DFT results

[r2SCAN+rVV10] GeH3F [Cmc21, no. 36]: computed band gap = 5.68 eV
[r2SCAN+rVV10] VNa3S4 [P-43n, no. 218]: computed band gap = 1.49 eV [measured: VNa3S4 (P-421c): optical gap 2.1 eV (roughly, at an unstated temperature, by diffuse reflectance, on a powder)]
[r2SCAN+rVV10] Sr3Si2As4 [C2/c, no. 15]: computed band gap = 1.17 eV
[hybrid DFT (HSE06)] β-GaS: computed band gap = 2.88 eV [measured: band gap 2.5 eV]